DFT results

DFT (PBEsol) predicts that Sr4H4BrCl3 (I4mm) has an incompressibility of 42 GPa.
PET-OMAD-S (machine-learned potential) predicts that B1 potassium fluoride has a Poisson's ratio (Hill) of 0.260, a longitudinal wave speed c_L in a polycrystal of 4.628 km s⁻¹, a speed of sound (shear waves, polycrystal) of 2.636 km s⁻¹ and a Debye temperature from elastic constants of 328.6 K. In the lab, it shows a Poisson's ratio of 0.275 (NaCl structure, polycrystal, 298 K, Voigt-Reuss-Hill average of single-crystal constants, from single-crystal elastic constants), a longitudinal speed of sound of 4.63 km/s (rock salt, 300 K, Hill average of single-crystal constants, ultrasonic pulse), a transverse speed of sound of 2.59 km/s (at 298 K) and a Debye temperature of 340 K (calorimetric).